As measured, unstrained CSi (phase not stated) has a band gap of 3.2 eV. Within HSE06, 27R-CSi ((0001) in-plane biaxial strain of -1.6%) is found to have a theoretical band gap of 2.85 eV.

Within PBEsol, chalcopyrite GeN₂Zn is found to have an elastic constant C13 of 145.9 GPa, an elastic constant C33 of 256.7 GPa, an elastic constant C44 of 141.1 GPa, a Poisson's ratio (Hill average) of 0.272, a longitudinal speed of sound in a polycrystal of 7.149 km/s and a transverse speed of sound in a polycrystal of 4.002 km/s.

Within HSE06+D3(BJ), rhombohedral ordered In₀.₇₅Ga₀.₂₅Se (R3m) is found to have a volume of 26.9 Å³ per atom.

Within HSE06, InGaNSb (R3m) (remark: doubtful: this method may have relaxed the cell to another structure than the given one) is found to have a density of states within about 0.2 eV of the Fermi level of 0.202 states/eV per atom.

In the lab, MgTe (P63mc) shows a volume of 33.00 Å³/atom (diffraction). zinc-blende MgTe was studied in AFQMC, where its volume equals 33.4 Å³ per atom.

GaAlP2 (C2/m) was studied in PBEsol, where its volume equals 20.6 Å³ per atom.

In the lab, unstrained AgInSe2 (I-42d) shows a highest zone-centre phonon of 219 cm⁻¹ (single crystal, polarised far-infrared reflectivity at room temperature). Within r2SCAN, rhombohedral AgInSe₂ (R3̄m) (uniaxial strain ε = +0.75% along [11̄00]) (remark: without LO-TO splitting) is found to have a top optical phonon of 174 cm⁻¹.

rhombohedral MnTa₂V₃ (R3̄m) was studied in LDA, where its volume equals 13.8 Å³ per atom.